| compound | space group | system | functional | remark | volume [Å^3/atom] | measured |
|---|---|---|---|---|---|---|
| tetragonal calcium tin arsenide Ca4SnAs | P4/mmm | - | r²SCAN+D3(BJ) | - | 31 | - |
| monoclinic indium gold antimonide InAu2Sb | Pm | - | GGA-PBEsol | - | 21 | - |
| orthorhombic TiIrRhPt intermetallic | Pmmm | under uniaxial strain of +3% in the [100] direction | GGA-PBEsol | - | 14 | - |
| cubic Cs3TeO4F | P-43m | - | SevenNet-l3i5+D3(BJ) (machine-learned potential) | - | 27 | - |
| orthorhombic Y4As3Sb | Cmmm | - | PET-OMat-S (machine-learned potential) | - | 26 | - |
| trigonal Rh2In2Sn intermetallic | P-3m1 | (0001) in-plane biaxial strain of +1.5% | mBEEF | - | 19 | - |
| orthorhombic calcium germanide CaGe | Cmcm | - | GGA-PBEsol | - | 24 | - |
| tetragonal Zr2Al intermetallic | I4/mcm | - | MACE-MPA-0 (machine-learned potential) | - | 21 | - |
| orthorhombic Al3GaN2As2 | Cmm2 | - | N12 | - | 15 | - |
| TiTa2CN2 | P-3m1 | - | r²SCAN+SOC | - | 10 | - |
| trigonal Al2NP | P3m1 | (11-20) in-plane biaxial strain of +0.8% | r2SCAN meta-GGA | - | 15 | - |
| tetragonal palladium silver telluride Pd5AgTe | P4/mmm | - | optB88-vdW | - | 18 | - |
| tetragonal FeRh3Al2 intermetallic | P4/mmm | - | optPBE-vdW | - | 14 | - |
| α-Li2O | - | - | DFT-LDA | - | 8 | volume 8.18 Å³/atom (diffraction) |
| Zn4SSe3 | I-42m | -1% uniaxial strain along [001] | GGA-PBEsol | - | 21 | - |
| Cd2Ag3 | Immm | - | SevenNet-l3i5 (machine-learned potential) | - | 19 | - |
| tetragonal VTaNb intermetallic | I4mm | - | r2SCAN meta-GGA | - | 16 | - |
| tetragonal NiCu4 intermetallic | I4/m | (001) in-plane biaxial strain of +1.2% | PET-OMAD-S (machine-learned potential) | - | 11 | - |
| tetragonal barium lutetium oxide Ba2Lu2O5 | P4/mmm | - | SCAN+rVV10 | - | 17 | - |
| K2SnTaO6 | Fm-3m | - | DFT-LDA | - | 13 | - |
| MoN2 | P-6m2 | +2.25% biaxial strain in the (0001) plane | GGA-PBEsol | - | 10 | - |
| monoclinic iron nickel sulfide FeNi2S4 | C2/m | - | GGA-PBEsol | doubtful: it relaxed to a cell whose proportions differ from the given one's by over 8% | 13 | FeNi2S4 (Fd-3m): volume 15.14 Å³/atom (diffraction) |
| tetragonal La2PtGa intermetallic | P4/mmm | - | TM | - | 25 | - |
| trigonal yttrium scandium indium nitride YScInN3 | P3m1 | (10-10) in-plane biaxial strain of -2.25% | PET-MAD-S 1.6 (machine-learned potential) | - | 12 | - |
| BaNi2Si2N | I4/mmm | - | r2SCAN meta-GGA | - | 15 | - |
| Pt2Au3 | R-3m | +2% biaxial strain in the (0001) plane | EAM (force field) | - | 18 | - |
| AgGa4AlSe8 | P-42m | - | SevenNet-l3i5 (machine-learned potential) | - | 26 | - |
| tetragonal VCu2Zn intermetallic | P4/mmm | - | SCAN+rVV10 | - | 12 | - |
| MgZr | P-3m1 | - | EAM (force field) | - | 22 | - |
| Ru5Ni | P-6m2 | - | r2SCAN meta-GGA | - | 13 | - |
| tetragonal copper manganese arsenide CuMnAs | P4/nmm | - | CHGNet 0.3.0 (machine-learned potential) | not the ground state | 14 | - |
| rhombohedral NaLi2PBr6 | R-3 | - | PET-OMat-S (machine-learned potential) | - | 27 | - |